{"compound": "CdSnSe₂", "space_group": "P4̄m2, tetragonal", "method": "LAK", "theoretical smallest direct gap [eV]": 0.983}
{"compound": "Sc3YAlN5", "space_group": "R3m", "method": "PBE", "shear modulus (VRH average) [GPa]": 128.3, "Hill-averaged Young's modulus [GPa]": 315.1, "single-crystal elastic constant C11 [GPa]": 369.7, "single-crystal elastic constant C12 [GPa]": 118.0, "single-crystal elastic constant C13 [GPa]": 86.76, "single-crystal elastic constant C33 [GPa]": 417.2}
{"compound": "CoNi₅O₆", "space_group": "P3̄m1, trigonal", "system": "+1.2% equibiaxial strain in (0001)", "method": "AM05", "near-Fermi-level density of states (DOS, window half-width ≈ 0.4 eV) [states/eV per atom]": 0.414, "spin polarization near the Fermi level [%]": -44.46, "maximum spin magnetic moment on a single atom [μ_B]": 2.305, "strain energy per atom [meV atom⁻¹]": 1.649, "mean in-plane stress σ_∥ (positive = tensile) [GPa]": 2.628}
{"compound": "RuCoAl2", "space_group": "P4/mmm", "method": "PBEsol", "volume per atom [A^3/atom]": 12.3}
{"compound": "HfWO5", "space_group": "Pm", "method": "PBE", "theoretical E_g [eV]": 0.53}
{"compound": "cadmoselite (CdSe)", "system": "+0.75% shear deformation between [112̄0] and [11̄00]", "method": "LDA", "min. optical phonon freq. at Γ (imag. as negative) [cm⁻¹]": 33.20}
{"compound": "AlBN₂", "space_group": "R3m, rhombohedral", "system": "at 10 gigapascals", "method": "PBEsol", "volume strain ε_V [%]": -3.642}
{"compound": "Ag₆S₂HCl", "space_group": "C2, monoclinic", "method": "TPSS", "theoretical smallest direct gap [eV]": 1.502}
{"compound": "zinc-blende GaN", "system": "+0.5% uniaxial deformation along [111]", "method": "GFN1-xTB (tight binding)", "min. optical phonon freq. at Γ (imag. as negative) [cm⁻¹]": 405.7}
{"compound": "MoMn₄Fe₁₈B₆", "space_group": "F4̄3m, cubic", "method": "PBE", "enthalpy of formation [eV/atom]": -0.18}
{"compound": "wolframite-type MgWO₄", "space_group": "P2/c, monoclinic", "system": "under biaxial strain of -3% in the (010) plane, other dimensions fixed", "method": "r²SCAN", "average electron effective mass [m₀]": 1.90}
{"compound": "Ga₃PAs₂", "space_group": "Imm2, orthorhombic", "method": "PBEsol", "average electron effective mass [m₀]": 0.05}
{"compound": "ordered Ge₀.₃₇₅Si₀.₆₂₅", "space_group": "Cmm2, orthorhombic", "system": "-1.6% uniaxial deformation along [010]", "method": "Tersoff (force field)", "strain energy per atom [meV atom⁻¹]": 2.359, "uniaxial stress σ (positive in tension) [GPa]": -2.261}
{"compound": "full-Heusler TiRu₂Al", "method": "MACE-MPA-0 (machine-learned potential)", "enthalpy of formation [eV/atom]": -0.78}
{"compound": "zinc-blende InP", "space_group": "F4̄3m, cubic", "method": "r²SCAN", "remark": "without LO-TO splitting", "highest-frequency Γ mode without LO–TO splitting [cm⁻¹]": 296, "observed": "highest zone-centre phonon = 302 cm⁻¹ (zinc blende, confocal micro-Raman)"}
{"compound": "DyFeCo₄", "space_group": "P6̄m2, hexagonal", "system": "+0.5% equibiaxial strain in (0001)", "method": "PBEsol", "a-axis lattice constant [angstrom]": 4.847, "cell length c [angstrom]": 3.898, "ρ [g/cm³]": 9.508, "average nearest-neighbor distance [angstrom]": 2.463, "minimum first-shell distance around Co [angstrom]": 2.394, "maximum distance from Co to its first-shell neighbors [angstrom]": 2.440}